WTi2S6 in C2/m
functional: PBEsol+DMFT
theoretical bandgap energy: 0.00 eV

cesium sodium scandium chloride double perovskite, +2% biaxial strain parallel to (001), zero out-of-plane strain
functional: DFT-HSE06
theoretical bandgap energy: 5.54 eV

Au2AsPO8 in P-4
functional: DFT-HSE06
theoretical bandgap energy: 3.45 eV

Zr₃SiN in Cmcm, no. 63
functional: HISS
theoretical bandgap energy: 0.00 eV

CCl₂F₃I in Cmce, no. 64, uniaxially strained by +2.4% along [001], zero transverse strain
functional: SOGGA11-X
theoretical bandgap energy: 5.29 eV

Zn5S3Se2 in R3m, -2.25% uniaxial strain along [0001]
functional: DFT-PBEsol
theoretical bandgap energy: 1.52 eV

CdZn4O5 in I4/mmm, +2% biaxial strain in the (001) plane, other dimensions held
functional: DFT (LDA)
theoretical bandgap energy: 0.00 eV

TaCoNi₂Al₄ in P4/mmm, no. 123
functional: DFT-HSE06
theoretical bandgap energy: 0.00 eV

PuPd₂Si₂ in I4/mmm, no. 139, +1.6% (110) biaxial strain
functional: DFT-PBEsol
theoretical bandgap energy: 0.00 eV

PtGe₆S₂Se₅ in C2/m, no. 12
functional: vdW-DF2
theoretical bandgap energy: 0.00 eV

alpha-Sr₂VO₄ in I4/mmm, no. 139, -1.5% (001) biaxial strain
functional: DFT-PBEsol
theoretical bandgap energy: 0.00 eV
experiment: Sr2VO4 (I4/mmm): band gap = 0.2 eV (film, optical conductivity)

MnPd₃ in P6₃/mmc, no. 194
functional: DFT-HSE06
theoretical bandgap energy: 0.00 eV

trirutile Ta₂VO₆, -1% (100) biaxial strain
functional: r2SCANh
remark: not the ground state
theoretical bandgap energy: 1.09 eV

NiTaNb₂W₄ in C2/m, no. 12, -2% (001) biaxial strain
functional: DFT-PBEsol
theoretical bandgap energy: 0.00 eV

Al₈As₃Sb₅ in R3m, no. 160, under an applied pressure of 2 GPa
functional: DFT-HSE06
theoretical bandgap energy: 1.23 eV

Lu6Se5 in C2/m, on the lattice of Sc6Se5
functional: DFT-HSE06
theoretical bandgap energy: 0.00 eV

Ti₃V₂N₄ in C2/m, no. 12, under an applied pressure of 4 GPa
functional: DFT-HSE06
theoretical bandgap energy: 0.00 eV

Ga₄Si₃GeO₁₄ in R3̄m, no. 166
functional: evGW@r2SCAN
theoretical bandgap energy: 4.37 eV

lanthanum iron oxide in Imma, no. 74, +1.6% biaxial strain parallel to (001), zero out-of-plane strain
functional: DFT-r2SCAN
theoretical bandgap energy: 0.00 eV

NiAu₂InBi in P3m1, no. 156
functional: DFT-HSE06
theoretical bandgap energy: 0.00 eV

EuFCl in P4/nmm, -1% uniaxial strain along [001]
functional: PBEsol+SOC
theoretical bandgap energy: 0.25 eV

BeZn₂SeTe₂ in Imm2, no. 44
functional: mTASK
theoretical bandgap energy: 3.02 eV

PS in P3̄m1, no. 164
functional: evGW@r2SCAN
remark: doubtful
theoretical bandgap energy: 0.69 eV

Nb₂Se in C2/m, no. 12
functional: DFT-r2SCAN
theoretical bandgap energy: 0.00 eV

Ca₂LaYGa₄Si₄ in C2/m, no. 12
functional: SOGGA11
theoretical bandgap energy: 0.00 eV

Mg₂HgSnSe₄ in Pmm2, no. 25
functional: HSEsol
theoretical bandgap energy: 0.00 eV

FePt₆Pd in P4/mmm, no. 123
functional: DFT-PBEsol
theoretical bandgap energy: 0.00 eV

Pt₄AuNi₅ in P4/mmm, no. 123
functional: DFT-HSE06
theoretical bandgap energy: 0.00 eV

MgMn₂Pt₉ in P4/mmm, no. 123
functional: DFT-HSE06
theoretical bandgap energy: 0.00 eV

H₄Hg₂N₂BrCl in Pmm2, no. 25, +2.4% (001) biaxial strain
functional: LAK
theoretical bandgap energy: 2.58 eV

stillwellite-type lead borophosphate, under an applied pressure of 1.5 GPa
functional: r2SCANh
theoretical bandgap energy: 5.94 eV

CsGaSe3 in Cc
functional: DFT-HSE06
remark: doubtful: the k-points may have missed a band edge, or a crossing of bands
theoretical bandgap energy: 2.85 eV
experiment: CsGaSe3 (P21/c): optical gap = 2.17 eV (at an unstated temperature, by diffuse reflectance, on a powder)